First-principles data

hR24-tungsten triboride, (10-10) surface, t_film = 7.5 Å; r2SCAN+SOC; γ_surf: 3.69 J/m²
tetragonal CaMgSi (calcium magnesium silicide) [P4/nmm, tetragonal]; SevenNet-0 (machine-learned potential); V/N: 23.3 Å^3/atom; vs expt.: CaMgSi (Pnma): volume 22.68 Å³/atom (100 K, diffraction)
Ni4Cu3 [I4/mmm]; r2SCAN meta-GGA; density of states N(E) averaged over approximately E_F ± 0.4 eV: 0.864 states/eV per atom; degree of spin polarisation around E_F: -62.01 %; maximum site-projected spin moment: 0.670 Bohr magnetons
tetragonal Ag3Cu2 [I4/mmm, tetragonal]; r2SCAN meta-GGA; V/N: 14.9 Å^3/atom